Calculations on TiAlO3 [R-3] (on the lattice of TiRuO3) with GGA-PBEsol (remark: without LO-TO splitting) yield a highest Γ-point phonon frequency of 624 cm-1.

Calculations on PtScMg [Cmcm] (biaxial ε∥ = -4.5%, (001) plane) with r²SCAN (remark: without LO-TO splitting) yield a highest Γ-point phonon frequency of 355 cm-1.

With HSE, we obtain for BaB₂SiS₆ [P1] (remark: without LO-TO splitting) a highest Γ-point phonon frequency of 728 cm-1.

Calculations on CaMgO₂ [Pmmn] with GGA-PBEsol (remark: without LO-TO splitting) yield a highest Γ-point phonon frequency of 530 cm-1.

Calculations on Zn5S2SeTe2 [R3m] (+0.5% uniaxial strain along [1-100]) with Stillinger-Weber (force field) (remark: without LO-TO splitting) yield a highest Γ-point phonon frequency of 440 cm-1.

Calculations on defect chalcopyrite Ga₂MgSe₄ with HSE (remark: without LO-TO splitting) yield a highest Γ-point phonon frequency of 284 cm-1.

With LDA, we obtain for In₂CuAgSe₄ [I4̄] (+4.5% [001]/[100] shear strain) (remark: without LO-TO splitting) a highest Γ-point phonon frequency of 219 cm-1.

Calculations on CdK₂Cl₂Br₂ [I4/mmm] with GGA-PBEsol (remark: without LO-TO splitting) yield a highest Γ-point phonon frequency of 253 cm-1.

With GGA-PBEsol, we obtain for TaVC2 [Pmmn] (remark: without LO-TO splitting) a highest Γ-point phonon frequency of 691 cm-1.

Calculations on CoRuSc₂ [P4/mmm] with GGA-PBEsol (remark: without LO-TO splitting) yield a highest Γ-point phonon frequency of 324 cm-1.

With MACE-MPA-0 (machine-learned potential), we obtain for Cu₃MgB [Amm2] (remark: without LO-TO splitting) a highest Γ-point phonon frequency of 478 cm-1.

Calculations on In₂MgSeS₃ [P1] (+2.4% strain applied along the [100] axis) with r²SCAN (remark: without LO-TO splitting) yield a highest Γ-point phonon frequency of 341 cm-1.

Calculations on Sc₂CH₂ [P3̄m1] with LDA (remark: without LO-TO splitting) yield a highest Γ-point phonon frequency of 1170 cm-1.

With r²SCAN, we obtain for ZnLuNO [P4/mmm] (remark: without LO-TO splitting) a highest Γ-point phonon frequency of 574 cm-1.

With BEEF-vdW, we obtain for 1T-MoTe2 [P-3m1] (remark: without LO-TO splitting) a highest Γ-point phonon frequency of 239 cm-1. In experiments on MoTe2 (P63/mmc), the highest zone-centre phonon is 290 cm⁻¹ (micro-Raman).

Calculations on MoNiO₃ [R3̄] with r²SCAN (remark: without LO-TO splitting) yield a highest Γ-point phonon frequency of 669 cm-1.